Benchmark for LiInF4 (Pbcn)

Volume
- calculated, r2SCAN+rVV10: 11.35 Å³/atom
- calculated, r²SCAN: 11.53 Å³/atom
- calculated, HSE: 11.77 Å³/atom
- calculated, GGA-PBEsol: 11.65 Å³/atom
- calculated, the RPA on the volume (on PBEsol's orbitals): 11.57 Å³/atom
- calculated, SevenNet-0+D3(BJ) (machine-learned potential): 11.95 Å³/atom
- measured: 11.54 Å³/atom (diffraction)